Computed values

Task: estimate the HSEsol result for TiSi3O8 in P3.
Answer: computed maximum gap around the Fermi energy 6.096 eV and computed E_LUMO − E_HOMO 6.096 eV

Q: What does HSE give for Ge_Sb (8-fold site) in AlCs6Sb3 in P2_1/m (1 in every 12 substituted)?
A: The computed maximum gap around the Fermi energy is 1.050 eV, the computed E_LUMO − E_HOMO is 1.050 eV, the total spin moment ms of the cell is 1 Bohr magnetons and the largest local magnetic moment (spin contribution) is 0.270 Bohr magnetons.

Task: estimate the r2SCAN+D3(BJ) result for Bi_Te in Zn3GeTe2F6 in C2 (12.5% Bi doping).
Answer: computed maximum gap around the Fermi energy 1.103 eV and computed E_LUMO − E_HOMO 0.508 eV

In the lab, undoped Ag2CdGeS4 (Pna21) shows an optical gap of 2.32 eV (at an unstated temperature, by diffuse reflectance spectroscopy).
Task: estimate the HSE result for a neutral Ag vacancy in Ag2CdGeS4 in I-42m (32-atom cell).
Answer: computed maximum gap around the Fermi energy 1.824 eV and computed E_LUMO − E_HOMO 0.000 eV

As measured, Mo0.5W0.5Se2 (monolayer, P63/mmc) has an optical gap of 1.57 eV (monolayer, 300 K, photoluminescence).
Task: estimate the HSE result for a neutral Mo vacancy in WMoSe4 in R3m (24-atom cell).
Answer: computed maximum gap around the Fermi energy 0.632 eV and computed E_LUMO − E_HOMO 0.040 eV

When Zn3V2O8 (Cmce) is measured, the band gap is 2.96 eV (powder, UV-vis absorption edge with integrating sphere).
Task: estimate the r2SCAN+D3(BJ) result for Zn3V2O8 in Cmce.
Answer: computed maximum gap around the Fermi energy 3.054 eV and computed E_LUMO − E_HOMO 3.054 eV

In experiments on InCuS2 (chalcopyrite, I-42d), the band gap is 1.5 eV (298 K).
Q: What does B1WC give for CuAu-ordered InCuS2 in P-4m2?
A: The computed maximum gap around the Fermi energy is 1.028 eV and the computed E_LUMO − E_HOMO is 1.028 eV.

Q: What does HISS give for Va_Cd (q = 0) (next to 3 O and 1 S) in Cd2OS in P3m1 (36-atom simulation cell) (remark: doubtful)?
A: The computed maximum gap around the Fermi energy is 1.333 eV and the total spin moment ms of the cell is 2 Bohr magnetons.

Q: What does LC-ωPBE give for Te_S (next to 3 Cd and 1 Mg) in Cd4MgS5 in I-4 (20% Te doping)?
A: The computed maximum gap around the Fermi energy is 6.945 eV and the computed E_LUMO − E_HOMO is 6.945 eV.

Q: What does optB86b-vdW give for Ge5SSe3Te in R3m?
A: The computed maximum gap around the Fermi energy is 0.288 eV and the computed E_LUMO − E_HOMO is 0.288 eV.

When undoped V2Mg3O8 (Cmce) is measured, the optical gap is 3.85 eV (fundamental absorption boundary, optical absorption).
Task: estimate the r²SCAN result for Ti_V in V2Mg3O8 in R-3m (1 in every 4 substituted).
Answer: computed maximum gap around the Fermi energy 3.131 eV and computed E_LUMO − E_HOMO 0.000 eV

Q: What does GW (G0W0 from r2SCAN) give for As_O (site 2 of 3) in ZnSO4 in Pnma (3.12% As doping) (remark: doubtful)?
A: The computed maximum gap around the Fermi energy is 3.354 eV.

Measurements on undoped Gd2O3 (Ia-3) find a band gap of 5.3 eV (approximate).
Task: estimate the r²SCAN result for K_Gd (site 1 of 2) in Gd2O3 in Ia-3 (1 in every 16 substituted).
Answer: computed maximum gap around the Fermi energy 3.866 eV and computed E_LUMO − E_HOMO 0.000 eV

Task: estimate the HSE result for Zn_Mg in PtMgO3 in R3c (1 in every 8 substituted).
Answer: computed maximum gap around the Fermi energy 2.677 eV and computed E_LUMO − E_HOMO 2.677 eV

Q: What does LAK give for Si_In in Ga3InP3Sb in Pm (1 in every 4 substituted)?
A: The computed maximum gap around the Fermi energy is 0.642 eV and the computed E_LUMO − E_HOMO is 0.000 eV.

Q: What does SCAN0 give for H_i (q = 0) in AlNaRb2H6 in Fm-3m (40-atom simulation cell)?
A: The computed maximum gap around the Fermi energy is 2.061 eV, the computed E_LUMO − E_HOMO is 1.705 eV, the total spin moment ms of the cell is 1 Bohr magnetons and the largest local magnetic moment (spin contribution) is 0.107 Bohr magnetons.